Computed values

At the DFT (PBEsol) level, Mg5HgO6 (P4/mmm) shows a volume of 10.6 Å^3/atom.

At the rigid-ion Morse (force field) level, Sr3CaO4 (Cmmm) (remark: without LO-TO splitting) shows a highest-frequency Γ mode without LO–TO splitting of 503 cm-1.

According to DFT-LDA, InNa2CsCl6 (R3, #146) has a formation energy from the elements of -1.74 eV atom⁻¹.

According to DFT (PBEsol), ThCdNAs (R-3m) (+1.5% uniaxial strain along [11-20], other dimensions held) has a frequency of the lowest Γ-point optical mode (negative values denote imaginary frequencies) of 59.75 cm-1.

Measurements on K3AuO (Pm-3m) find a volume of 28.78 Å³/atom (diffraction). At the SevenNet-0 (machine-learned potential) level, potassium auride oxide (Pm-3m, #221) shows a volume of 30.2 Å^3/atom.

As measured, unstrained KNbO3 (Amm2) has a refractive index of 2.23. At the HSE06+BSE level, rhombohedral potassium niobate (R3m, #160) (uniaxially strained by +1.5% along [1-100]) shows an EB of the lowest-lying direct exciton of 0.572 eV, a lowest bright exciton energy of 3.792 eV and a n(589 nm) with excitonic effects of 2.360.

At the AM05 level, IrCs2ClBr5 (I4mm, #107) (remark: doubtful: it includes the strain energy of another functional's geometry) shows a formation energy from the elements of -1.05 eV atom⁻¹.

When unstrained In2Te (phase not stated) is measured, the density is 6.47 g/cm³. At the DFT (PBEsol) level, In2Te (C2/m, #12) (-1.5% equibiaxial strain in (001)) shows an a of 12.76 angstrom, a b of 4.282 angstrom, a c of 6.357 angstrom, a mass density of 6.854 g/cc, a mean nearest-neighbour distance of 3.030 angstrom and a shortest In–neighbor distance in the first coordination shell of 3.025 angstrom.